{"compound": "MgGaAlO4", "space_group": "Imma", "method": "DFT-LDA", "average volume per atom [Å^3/atom]": 9.8}
{"compound": "Mn2Co3Si", "space_group": "Cmmm", "method": "GGA-PBEsol", "average volume per atom [Å^3/atom]": 10.9}
{"compound": "GaAl4N2As3", "space_group": "R3m", "method": "PET-OMAD-S (machine-learned potential)", "average volume per atom [Å^3/atom]": 17.6}
{"compound": "PdNi2Sn4", "space_group": "C2/m", "method": "MACE-MPA-0 (machine-learned potential)", "average volume per atom [Å^3/atom]": 19.3}
{"compound": "NbS2H", "space_group": "R3m", "method": "DFT-LDA", "average volume per atom [Å^3/atom]": 14.2}
{"compound": "Co2Al5", "space_group": "R-3m", "method": "MACE-MPA-0 (machine-learned potential)", "average volume per atom [Å^3/atom]": 13.9, "experiment": "Co2Al5 (P63/mmc): volume 13.67 Å³/atom (diffraction)"}
{"compound": "ZnAg4", "space_group": "Immm", "method": "MACE-MPA-0 (machine-learned potential)", "average volume per atom [Å^3/atom]": 17.4}
{"compound": "Lu2S3O", "space_group": "Cm", "method": "HSE", "average volume per atom [Å^3/atom]": 20.0}
{"compound": "Ca2SiTeSe3", "space_group": "Amm2", "method": "mBEEF", "average volume per atom [Å^3/atom]": 28.8}
{"compound": "Pt2NiPdGe2", "space_group": "P-4m2", "method": "PET-OMat-S (machine-learned potential)", "average volume per atom [Å^3/atom]": 14.9}
{"compound": "InAl3GaSb5", "space_group": "Cm", "method": "r²SCAN", "average volume per atom [Å^3/atom]": 30.4}
{"compound": "RbLi2F3", "space_group": "I4/mmm", "method": "HSE", "average volume per atom [Å^3/atom]": 12.4}
{"compound": "Ga3PAs2", "space_group": "Cc", "method": "GGA-PBEsol", "average volume per atom [Å^3/atom]": 21.8}
{"compound": "Zn2Si2PSb2As", "space_group": "C2", "method": "PBEsol+D3(BJ)", "average volume per atom [Å^3/atom]": 23.1}
{"compound": "SrAg5In", "space_group": "I-4m2", "method": "SevenNet-0 (machine-learned potential)", "average volume per atom [Å^3/atom]": 21.9}
{"compound": "BaSrSi", "space_group": "F-43m", "method": "GGA-PBEsol", "average volume per atom [Å^3/atom]": 38.3}
{"compound": "Zn6S5Se", "space_group": "C222", "method": "SG4", "average volume per atom [Å^3/atom]": 19.7}
{"compound": "RbAg2AuSe2", "space_group": "C2/m", "method": "GGA-PBEsol", "average volume per atom [Å^3/atom]": 29.2}
{"compound": "MnFe4Ni5", "space_group": "P4/m", "method": "r²SCAN", "average volume per atom [Å^3/atom]": 11.4}
{"compound": "Ru6Ge2Si", "space_group": "P-62m", "method": "r²SCAN", "average volume per atom [Å^3/atom]": 13.5}
{"compound": "Al4NP2As", "space_group": "Pmm2", "method": "GGA-PBEsol", "average volume per atom [Å^3/atom]": 17.9}
{"compound": "FeCo5Ni12", "space_group": "Cmmm", "method": "r²SCAN", "average volume per atom [Å^3/atom]": 10.6}
{"compound": "Zr6GaBi2", "space_group": "P-62m", "method": "r²SCAN", "average volume per atom [Å^3/atom]": 22.8}
{"compound": "Co4Ni", "space_group": "I4/m", "method": "r²SCAN+rVV10", "average volume per atom [Å^3/atom]": 10.6}